formula & space group & system & method & remark & result & experiment \\
\hline
Mg$_{2}$Y & P6/mmm & - & PET-MAD-S 1.6 (machine-learned potential) & - & E$_{form}$ -0.07 eV atom⁻¹ & Mg2Y (P63/mmc): formation enthalpy = -36.01 kJ/mol (calorimetry) \\
Mo$_{3}$WS$_{8}$ & Imm2 & [100] axis strained uniaxially by -0.75% & GFN1-xTB (tight binding) & doubtful & reciprocal of the direction-averaged inverse hole effective mass 1.202 m0 & - \\
CoFeCaO$_{4}$ & Pmmn & - & r²SCAN & - & largest atomic spin magnetic moment 4.080 μB & - \\
AlAsS2Se2 & P-4 & - & HSE06@PBE & - & calculated lowest direct bandgap 1.961 eV & - \\
ReSnS$_{4}$ & P$\bar{6}$m2 & - & GGA-PBEsol & doubtful: it includes the strain energy of another functional's geometry & E$_{form}$ -0.17 eV atom⁻¹ & - \\
AlScY$_{2}$N$_{4}$ & P2/m & - & GGA-PBEsol & - & D$_{calc}$ 5.253 g cm⁻³; ⟨d$_{NN}$⟩ 2.247 angstrom; cell parameter a 5.619 angstrom; b-axis length 3.241 angstrom; lattice constant c 5.659 angstrom; angle between the a and c axes of the conventional cell 110.3 degrees & - \\
YIn2N3 & P-3m1 & - & GGA-PBE & - & mean atomic volume 13.6 Å³/atom & - \\
Rh$_{2}$CaO$_{4}$ & Fd$\bar{3}$m & +4.5% uniaxial deformation along [111], cell otherwise fixed & HSE06@PBE & - & calculated lowest direct bandgap 2.849 eV & - \\